Simulation summary

beta-TeO3, Mn-for-Te substitution, Mn doping level: 25% by r2SCAN+SOC => computed widest gap near the Fermi level 1.141 eV, computed gap between filled and empty levels 0.000 eV; vs measured: undoped TeO3 (VF3-type rhombohedral (phase I, beta-TeO3), R-3c): band gap = 3.25 eV (powder)
monoclinic Ga2AlNAs2 in Cm, #8, (010) surface plane, 5.6 Å slab by vdW-DF => computed smallest direct gap 0.986 eV